Calculated properties

| Formula | Symmetry | Case | Functional | Remark | Result | experiment |
|---|---|---|---|---|---|---|
| TiW | Pm-3m | - | PBE | - | formation energy 0.09 eV per atom | - |
| BaEr2FeO5 | I4/mcm | - | PBE+U | - | formation energy -3.17 eV per atom | - |
| vacancy-ordered double perovskite rubidium hexachlorostannate | - | - | HSE06@PBE | - | computed band gap 3.83 eV | optical gap 4.42 eV (powder, diffuse reflectance) |
| TlPbBr3 | Pm-3m | on the lattice of KPbBr3 | r2SCAN | - | hole mass (harmonic mean over directions) 0.169 m_e; shear modulus (Hill average) 7.54 GPa; Young's modulus (Hill average) 20.23 GPa; elastic constant C11 51.68 GPa; elastic constant C12 6.07 GPa | - |
| CuAu-type InGaAs₂ | - | biaxially strained by -0.75% in the (001) plane | r2SCAN | - | volume 25.3 Å³ per atom | - |
| MgCu2-type ZrV₂ | - | biaxially strained by +2.4% in the (001) plane | MACE-MPA-0 (machine-learned potential) | without LO-TO splitting | highest zone-center phonon 141 cm⁻¹ | - |
| Li3Cr2Zn3 | P4mm | +1.5% biaxial strain in the (001) plane, other dimensions held | LDA | - | magnetic moment 0.96 μB per atom | - |
| Ni3Ag3Ga2 | Pmmm | - | RPBE | - | density of states within about 0.2 eV of the Fermi level 0.438 states/eV per atom | - |
| TiMo2NbS8 | P3m1 | +2% biaxial strain in the (0001) plane | PBE+D3(BJ) | - | lattice constant a 3.286 Å; lattice constant c 23.64 Å; density 4.426 g/cm³; mean distance to the nearest neighbour 2.436 Å; shortest distance from S to its first shell of neighbours 2.418 Å; longest distance from S to its first shell of neighbours 2.466 Å | - |
| TiSnS4 | P-3m1 | - | LDA | - | computed smallest direct gap 0.479 eV | - |
| GeSi₂O₆ | C2, No. 5 | -4.5% equibiaxial strain in (001), other strain components zero | PBEsol | - | electron effective mass 0.50 electron masses | - |
| K₂NaGaAs₂ | Ibam, No. 72 | -3% equibiaxial strain in (001), other strain components zero | PBEsol | doubtful | mean electronic relative permittivity 7.605; long-wavelength refractive index (mean over directions) 2.758 | - |
| NiW₂ | Fm3̄m, No. 225 | - | PBEsol | - | density of states within about 0.2 eV of the Fermi level 1.219 states/eV per atom | - |
| ζ′-Au₅Sn | - | uniaxial strain ε = -1.5% along [11̄00] | PBE | - | lattice constant a 5.132 Å; lattice constant c 14.70 Å; density 16.20 g/cm³; mean distance to the nearest neighbour 2.928 Å; shortest distance from Sn to its first shell of neighbours 2.944 Å; longest distance from Sn to its first shell of neighbours 3.013 Å | unstrained Au5Sn (ζ', hcp, R32): density 17.08 g/cm³; unstrained Au5Sn (R32): a = 5.092, c = 14.333 Å (diffraction) |
| silicon carbide | P3m1, No. 156 | - | SevenNet-l3i5 (machine-learned potential) | doubtful: it includes the strain energy of another functional's geometry | formation energy 0.51 eV per atom | SiC (phase not stated): formation enthalpy -65.3 kJ/mol (298 K) |
| S | Pm-3m | +1% uniaxial strain along [111] | PBE | doubtful: the k-mesh, or the interpolation on it, may be too coarse | volume 17.1 Å³ per atom | unstrained S (Fddd): volume 25.78 Å³/atom (diffraction) |